Calculated properties

Q: What does PBEsol give for Si substituting for N (site 3 of 8) in Ga3V3N8 (Pm) (1 in 16)?
A: The lattice parameter a is 7.891 Å, the lattice constant b is 3.100 Å, the c is 8.075 Å, the avg. dopant–NN distance (3 neighbors) is 1.851 Å and the relative change in volume per atom is 1.701 %.

Q: What does rigid-ion Morse (force field) give for TiO2 (P6222)?
A: The V/N is 19.2 Å3/atom.
As measured, TiO2 (P42/mnm) has a volume of 10.39 Å³/atom (300 K, diffraction).

Q: What does PBEsol give for tetragonal dimanganese arsenide(0 0 1) surface (P4/nmm, no. 129) (19.0 Å film)?
A: The DOS within ~0.2 eV of EF is 0.917 states/eV per atom, the spin polarisation of the electronic states near the Fermi level is -42.18 % and the max. atomic spin moment ms is 3.376 μ_B.

Task: estimate the r2SCAN result for a neutral Fe vacancy in intermetallic FeCoNi (Imm2, no. 44) (27-atom cell, from the pure elements) (remark: doubtful: it includes the strain energy of another functional's geometry).
Answer: formation energy E_f 1.23 eV